Simulation summary

- KLiGe2O5 (space group P21/c): DFT-HSE06 volume per atom 14.6 Å³ per atom
- NbKS<sub>2</sub> (space group No. 194): DFT-r2SCAN volume per atom 20.1 Å³ per atom; vs expt.: volume = 19.65 Å³/atom (diffraction)
- defect chalcopyrite Al<sub>2</sub>CdTe<sub>4</sub>: r²SCAN+rVV10 volume per atom 32.4 Å³ per atom
- ordered Sn<sub>0.75</sub>Ge<sub>1.25</sub>O<sub>3</sub> (space group No. 148): DFT-r2SCAN volume per atom 15.1 Å³ per atom
- ordered In<sub>0.5</sub>Ga<sub>0.5</sub>As (space group No. 216): DFT-HSE06 volume per atom 25.7 Å³ per atom
- Ba3(O2)4 (space group C2/m): DFT-r2SCAN volume per atom 17.1 Å³ per atom
- Ni<sub>17</sub>Dy<sub>6</sub>Si<sub>6</sub> (space group No. 225): DFT-r2SCAN volume per atom 13.7 Å³ per atom
- CsZn4Ga5Se12 (space group P1): r²SCAN+rVV10 volume per atom 24.8 Å³ per atom